Within GGA-PBE, IrPtSi4 (P4/mmm, #123) (shear strain of +4.5% between the [100] and [001] directions) is found to have an electronic DOS in a window of about ±0.2 eV centered on the Fermi energy of 0.201 states/eV per atom, a strain energy per atom of 5.294 meV atom⁻¹ and a tangential stress of 2.342 GPa.
Within GGA-PBEsol, HfO6Sr2Ti (Amm2, #38) is found to have a V/N of 12.9 Å^3/atom.
Co3Ru3TaTi (P4mm, #99) ((001) in-plane biaxial strain of -3%, no out-of-plane cell relaxation) was studied in r²SCAN, where its electronic DOS in a window of about ±0.2 eV centered on the Fermi energy equals 0.987 states/eV per atom, its strain energy per atom equals 46.77 meV atom⁻¹ and its average in-plane stress (σxx + σyy)/2 (tensile > 0) equals -20.40 GPa.
Pb3S2Se (C2/m, #12) (shear strain of +3% between the [001] and [010] directions) was studied in GGA-PBE, where its strain energy per atom equals 1.511 meV atom⁻¹ and its tangential stress equals 0.575 GPa.
Within GGA-PBE, Co2NiPd (Pmm2, #25) is found to have a net spin moment of 1.16 μ_B/atom.
Within HSE06@PBE, O4SnZn2 (Pbam, #55) ((001) in-plane biaxial strain of +1%, no out-of-plane cell relaxation) is found to have a calculated band-gap energy of 2.88 eV.
ordered Ge0.5Si0.5O2 (F-43m, #216) was studied in GGA-PBE (remark: doubtful), where its harmonic average of the effective mass of holes over crystal directions equals 1.607 mₑ.
CsCl-type RbBr (Pm-3m) (on the lattice of CsBr) was studied in GGA-PBEsol (remark: without LO-TO splitting), where its ω_max(Γ) equals 46 cm^-1. When RbBr (Fm-3m) is measured, the highest zone-centre phonon is 88 cm⁻¹ (film, far-infrared transmission).
Within GGA-PBE, Al3O6Y (R3, #146) is found to have an average electron effective mass of 0.41 mₑ.
Fe4Pt3Pd (Cmmm) was studied in GGA-PBE, where its electronic DOS in a window of about ±0.2 eV centered on the Fermi energy equals 0.665 states/eV per atom, its spin polarisation of the electronic states near the Fermi level equals -46.08 % and its maximum atom-resolved spin moment equals 2.945 μ_B.
Within MACE-MPA-0 (machine-learned potential), rock-salt HfN (Fm-3m, #225) ((001)-plane biaxial strain: +2.25%) is found to have a V/N of 12.0 Å^3/atom. Experimentally, unstrained HfN (Fm-3m) has a volume of 11.53 Å³/atom (diffraction).
Within rigid-ion Morse (force field), rutile O2Ti (P4_2/mnm, #136) ((100)-plane biaxial strain: +1.5%) is found to have a strain energy per atom of 5.879 meV atom⁻¹ and an average in-plane stress (σxx + σyy)/2 (tensile > 0) of 5.908 GPa.
Within GGA-PBEsol, ordered Hf0.25Ti0.75Si (P2_1/m, #11) is found to have a density of 5.977 g/cm3, a mean NN distance of 2.491 Å, a lattice constant a of 6.575 Å, a cell length b of 3.655 Å, a length of lattice vector c of 10.05 Å and a β (conventional cell) of 90.55 deg.
ordered Ge2.5Si0.5N4 (R-3m, #166) was studied in PET-OMAD-S+D3(BJ) (machine-learned potential), where its frequency of the lowest Γ-point optical mode (negative values denote imaginary frequencies) equals 153.8 cm^-1.
Within GGA-PBEsol, ZrOSe (I-4m2) (on the lattice of ZrOS) is found to have a mean NN distance of 2.256 Å and an average Se-site bond length (3 nearest neighbors) of 2.457 Å.
Within AM05, CdZn3Te4 (Amm2) (+0.8% uniaxial strain along [001]) is found to have a V/N of 29.7 Å^3/atom.
AlNi2 (P-3m1, #164) ((11-20)-plane biaxial strain: -1%) was studied in MEAM (force field) (remark: doubtful: this method may have relaxed the cell to another structure than the given one), where its strain energy per atom equals 2.415 meV atom⁻¹ and its average in-plane stress (σxx + σyy)/2 (tensile > 0) equals -3.469 GPa.
HfO6Pb2Ti (R3m, #160) was studied in r²SCAN (remark: doubtful: it includes the strain energy of another functional's geometry), where its ΔHf equals -2.63 eV atom⁻¹.
Within PET-OMat-S (machine-learned potential), O3PdSSc2 (P-6m2, #187) (remark: doubtful: it relaxed to a cell whose proportions differ from the given one's by over 8%; without LO-TO splitting) is found to have an ω_max(Γ) of 508 cm^-1.
AgGaO4Si (I2_12_12_1, #24) (under 3 GPa pressure) was studied in r²SCAN, where its harmonic average of the effective mass of holes over crystal directions equals 1.744 mₑ.
BN2V (P-6m2, #187) was studied in DFT-LDA (remark: not the ground state; doubtful: it relaxed to a cell whose proportions differ from the given one's by over 8%), where its ΔHf equals -0.18 eV atom⁻¹.
Within GGA-PBEsol, Ag2BaO2 (I4_1/amd, #141) (using the SrAg2O2 cell parameters) is found to have an average electron effective mass of 0.21 mₑ.
CuAu-type In0.5Ga0.5P was studied in PBEsol+D3(BJ), where its calculated band-gap energy equals 0.72 eV. In experiments on In0.5Ga0.5P (phase not stated), the band gap is 1.8 eV.
IrRu4 (P-3m1, #164) (-1.5% [0001] uniaxial strain) was studied in GGA-PBE, where its V/N equals 13.8 Å^3/atom.